Simulation summary

With PBE, we obtain for cubic BAs (F4̄3m) (ε_biax = -0.8% in the (111) plane) an effective mass of electrons of 0.30 m₀.
Calculations on face-centered cubic Tc with MS2 yield a density of states within about 0.2 eV of the Fermi energy of 1.024 states/eV per atom and a mean Fermi speed of 7.111 10⁵ m/s.
With PBEsol, we obtain for W2MoN3 (P-6m2) a unit cell dimension a of 2.845 Å, a unit-cell edge length c of 8.586 Å, a ρ of 13.96 g/cm^3 and an average nearest-neighbor distance of 2.157 Å.
With PBE, we obtain for ZrRu₃ (Pm3̄m) a density of states within about 0.2 eV of the Fermi energy of 1.138 states/eV per atom and a mean Fermi speed of 4.465 10⁵ m/s.
Calculations on AuGa2 (Fm-3m) with MACE-MPA-0 (machine-learned potential) yield a volume per atom of 19.9 Å^3/atom. As measured, it has a volume of 18.57 Å³/atom (diffraction).
With WC, we obtain for Al4AsP3 (P-43m) a theoretical energy band gap of 1.12 eV.
Calculations on RhAl (P6₃/mmc) with PBEsol yield a ΘD (elastic) of 431.0 K.
With PBEsol, we obtain for alpha-Li₂O (ε_biax = +1% in the (001) plane) a lowest zone-center optical phonon frequency (negative if imaginary) of 429.2 cm^-1.
Calculations on cubic diamond (C) (ε_biax = +0.8% in the (001) plane) with PBEsol yield a hole conductivity effective mass (directional harmonic mean) of 0.336 m₀, an elastic strain energy of 1.671 meV/atom and an average in-plane stress (σxx + σyy)/2 (tensile > 0) of 9.175 GPa. When C (diamond, Fd-3m) is measured, the hole mass is 1.1 m_e (single crystal, effective mass from Hall data, natural p-type, Hall measurements).
Calculations on Pb (I41/amd) with PBE yield a theoretical energy band gap of 0.00 eV. As measured, Pb (Fm-3m) has a band gap of 0 eV (a metal, no gap).
Calculations on CsCl-type LuAu (ε_biax = +3% in the (001) plane) with PBEsol (remark: doubtful) yield an elastic strain energy of 17.58 meV/atom.
Calculations on AgCuPt (F-43m) with PET-OMat-S (machine-learned potential) yield an E_form of 0.24 eV atom⁻¹.
With rev-vdW-DF2, we obtain for ordered CdS₀.₅Se₀.₅ (P4̄m2) (ε_[001] = +2%, uniaxial) a hole conductivity effective mass (directional harmonic mean) of 0.173 m₀, an elastic strain energy of 0.806 meV/atom and a uniaxial normal stress (compression negative) of 0.492 GPa.
Calculations on KO₃Br (R3m) (ε_biax = +3.6% in the (0001) plane) with PBEsol (remark: without LO-TO splitting) yield a highest optical phonon frequency at Γ of 769 cm^-1.
Calculations on RuCu₂Al (P3̄m1) with RPBE yield a density of states within about 0.2 eV of the Fermi energy of 0.868 states/eV per atom.
Calculations on hcp Ru (P63/mmc) with PBE yield a density of states within about 0.2 eV of the Fermi energy of 0.820 states/eV per atom and a mean Fermi speed of 6.752 10⁵ m/s.